Q: What does MS2 give for In3Al2B3P8 (P222)?
A: The hole mass (harmonic mean over directions) is 0.287 m_e.

Task: estimate the DFT-PBEsol result for orthorhombic platinum copper fluoride PtCuF$_4$ (Immm, no. 71) (remark: without LO-TO splitting).
Answer: highest zone-center phonon frequency 576 cm-1

Q: What does DFT-PBEsol give for Sc5MnPd4 (P4/mmm) (no spin)?
A: The lattice constant a is 3.209 Å, the lattice constant c is 16.41 Å, the density is 6.930 g/cm³ and the mean distance to the nearest neighbour is 2.773 Å.

Task: estimate the PET-MAD-S 1.6 (machine-learned potential) result for monoclinic lanthanum zinc hafnium arsenide LaZnHfAs$_3$ (P2$_1$/m, no. 11) (under uniaxial strain of +1.2% in the [001] direction).
Answer: energy relative to the unstrained cell 0.533 meV/atom and uniaxial stress, positive in tension 0.660 GPa

Q: What does DFT-PBEsol give for Mg3GaSn4 (Pmmm) (+0.5% biaxial strain in the (001) plane)?
A: The density of states within about 0.2 eV of the Fermi level is 0.440 states/eV per atom, the energy relative to the unstrained cell is 0.228 meV/atom and the mean in-plane stress, positive in tension is 0.349 GPa.

Q: What does PET-OMat-S (machine-learned potential) give for tetragonal Mn$_8$FeCoZn$_2$ intermetallic (I4/mmm, no. 139) (remark: not the ground state; without LO-TO splitting)?
A: The highest zone-center phonon frequency is 273 cm-1.

Q: What does rev-vdW-DF2 give for monoclinic WRe$_2$S$_2$Se$_4$ (Cm, no. 8)?
A: The formation energy is -0.42 eV/atom.

Task: estimate the DFT-r2SCAN result for Li2BeSnSe4 (I-4) (at 1 GPa) (remark: doubtful).
Answer: mean electron effective mass 0.74 m_e

Task: estimate the DFT (LDA) result for monoclinic C$_6$H$_8$N$_2$O$_3$ (C2/c, no. 15) (P = 6 GPa).
Answer: mean electron effective mass 2.60 m_e

Q: What does BEEF-vdW give for trigonal MgHg$_2$SSe$_2$ (P3m1, no. 156)?
A: The volume is 23.2 Å³/atom.

Task: estimate the DFT-PBEsol result for cubic lutetium copper oxide LuCuO$_3$ (Pm-3m, no. 221).
Answer: formation energy -1.80 eV/atom

Task: estimate the DFT-r2SCAN result for LaCuO3 (R-3c) (+1% uniaxial strain along [11-20]).
Answer: density of states within about 0.2 eV of the Fermi level 0.249 states/eV per atom, energy relative to the unstrained cell 0.468 meV/atom and uniaxial stress, positive in tension 1.373 GPa

In experiments on Pb5S2I6 (C2/m), a = 14.338, b = 4.437, c = 14.552 Å (single crystal, single-crystal X-ray diffraction, on the paper's own axes) and the density is 6.743 g/cm³ (monoclinic, calculated from X-ray cell).
Task: estimate the r2SCAN+rVV10 result for monoclinic Pb$_5$S$_2$I$_6$ (C2/m, no. 12).
Answer: lattice constant a 14.44 Å, lattice constant b 4.457 Å, lattice constant c 14.67 Å, density 6.616 g/cm³, mean distance to the nearest neighbour 3.007 Å and β of the conventional cell 98.06 °

Q: What does DFT-PBEsol give for orthorhombic Os$_2$Fe$_4$GaSn intermetallic (Amm2, no. 38) ((010)-plane biaxial strain: -2.4%)?
A: The longest distance from Os to its first shell of neighbours is 2.783 Å and the strain normal to the (010) plane is 2.678 %.

Task: estimate the SevenNet-l3i5 (machine-learned potential) result for Ba3NiN2O (P4/mmm).
Answer: lowest optical phonon at the zone centre (negative if imaginary) 16.68 cm⁻¹

Measurements on RbI (Fm-3m) find a volume of 49.21 Å³/atom (diffraction).
Q: What does DFT-PBEsol give for rhombohedral rubidium iodide RbI (R3m, no. 160)?
A: The volume is 48.6 Å³/atom.

Q: What does MACE-MPA-0 (machine-learned potential) give for cubic chromium silver telluride CrAg$_3$Te$_4$ (P-43m, no. 215) (remark: without LO-TO splitting)?
A: The highest zone-center phonon frequency is 240 cm-1.

Task: estimate the HSE06+BSE result for trigonal H$_2$Ca$_2$O$_3$ (P-3m1, no. 164) (under uniaxial strain of -0.8% in the [11-20] direction).
Answer: reflectance at 589 nm 8.758 % and refractive index at 589 nm 1.841

Task: estimate the HSE06+D3 result for monoclinic C$_5$FeO$_5$ (C2/c, no. 15).
Answer: theoretical band gap 4.90 eV

Q: What does MS-PBEl give for tetragonal Mo$_2$Cu$_3$ intermetallic (P4/nmm, no. 129) (remark: doubtful)?
A: The reflectance at 589 nm is 57.45 %, the refractive index at 589 nm is 3.214, the extinction coefficient at 589 nm is 3.530 and the extinction coefficient at 193 nm is 2.393.

Q: What does rev-vdW-DF2 give for monoclinic TiZr$_2$S$_5$Se (Cm, no. 8) ((001)-plane biaxial strain: -0.75%)?
A: The volume is 21.5 Å³/atom.

Task: estimate the r2SCAN+D3(BJ) result for HfTi2Te6 (P-31m) (P-31m order with 67% unlike pairs).
Answer: lattice constant a 6.662 Å, lattice constant c 6.582 Å, density 6.826 g/cm³ and mean distance to the nearest neighbour 2.788 Å

Task: estimate the r2SCAN+rVV10 result for monoclinic GeIBr (C2/m, no. 12).
Answer: density 4.697 g/cm³, mean distance to the nearest neighbour 2.759 Å, lattice constant a 13.73 Å, lattice constant b 4.131 Å, lattice constant c 7.124 Å and β of the conventional cell 102.1 °

Task: estimate the DFT-r2SCAN result for tetragonal magnesium gold phosphide MgAu$_5$P (P4/mmm, no. 123).
Answer: density of states within about 0.2 eV of the Fermi level 0.322 states/eV per atom